Computed values

Within r2SCAN, Hf2ZrO6 (P-3m1) (remark: doubtful: it includes the strain energy of another functional's geometry) is found to have a formation energy from the elements of -3.8 eV/atom.

Within PET-OMAD-S (machine-learned potential), In₅BN₆ (Cm) is found to have a formation energy from the elements of 0.0 eV/atom.

ordered Pt₂Ge₀.₂₅Si₀.₇₅ (P2/m) was studied in PBEsol, where its formation energy from the elements equals -0.7 eV/atom.

Within PBE, In₃I₂Br (P6̄m2) is found to have a formation energy from the elements of -0.6 eV/atom.

strontium monoxide (P6₃/mmc) (initialized in the wurtzite phase) was studied in PBE+D4, where its formation energy from the elements equals -2.7 eV/atom. Measurements on SrO (Fm-3m) find a formation enthalpy of -141.1 kcal/mol (298 K).

Within PBE, Pd₄S₅F₃ (Imm2) is found to have a formation energy from the elements of -0.3 eV/atom.

La3Ti2N3O4 (Immm) was studied in RPBE, where its formation energy from the elements equals -2.5 eV/atom.

SnHfSiO₆ (P2) was studied in LDA, where its formation energy from the elements equals -2.6 eV/atom.

Within revTPSS, W2MoSe9 (Cmmm) (remark: doubtful: it includes the strain energy of another functional's geometry) is found to have a formation energy from the elements of 0.2 eV/atom.

Within rSCAN, TaReS₃Se (P3m1) (remark: doubtful: it includes the strain energy of another functional's geometry) is found to have a formation energy from the elements of -0.7 eV/atom.

GeSiO4 (Imm2) was studied in r2SCAN, where its formation energy from the elements equals -2.4 eV/atom.

TiNiAl₂ (I4/mmm) was studied in PBEsol (remark: doubtful: it includes the strain energy of another functional's geometry), where its formation energy from the elements equals -0.3 eV/atom.

CuCo₂ (C2/m) was studied in PBEsol, where its formation energy from the elements equals 0.1 eV/atom.

SnSrTi₂O₆ (Amm2) was studied in PBEsol (remark: doubtful: it includes the strain energy of another functional's geometry), where its formation energy from the elements equals -2.8 eV/atom.

wurtzite HgSe (P63mc) was studied in PBE+D4 (remark: doubtful: it includes the strain energy of another functional's geometry), where its formation energy from the elements equals -0.1 eV/atom. In experiments on HgSe (sphalerite, F-43m), the formation enthalpy is -58.6 kJ/mol.

ordered MgSe₀.₈Te₀.₂ (I4̄m2) was studied in PBE, where its formation energy from the elements equals -1.2 eV/atom.

Within PBEsol, copper thiogallate (Amm2) is found to have a formation energy from the elements of -0.5 eV/atom.

In₄TeSe₂S (P3m1) was studied in r²SCAN+rVV10, where its formation energy from the elements equals -0.6 eV/atom.

Pd3Al (Pm-3m) was studied in PBEsol, where its formation energy from the elements equals -0.6 eV/atom.

SnWS₂Se₂ (P6̄m2) was studied in LDA, where its formation energy from the elements equals -0.4 eV/atom.

C15 MgZn₂ (geometry optimized from trigonal R32) was studied in RPBE (remark: doubtful: it includes the strain energy of another functional's geometry), where its formation energy from the elements equals -0.1 eV/atom. Experimentally, MgZn2 (P63/mmc) has a formation enthalpy of -32.7 kJ/mol (298 K, tin solution calorimetry).

Within SCAN, TaMoCN (P6̄) (remark: doubtful: it includes the strain energy of another functional's geometry) is found to have a formation energy from the elements of -0.5 eV/atom.

Within PBE, CrBi2SnO6 (R3) (remark: doubtful: it includes the strain energy of another functional's geometry) is found to have a formation energy from the elements of -1.4 eV/atom.

ZrTiSiGe (Pmm2) was studied in PET-OMat-S (machine-learned potential), where its formation energy from the elements equals -0.5 eV/atom.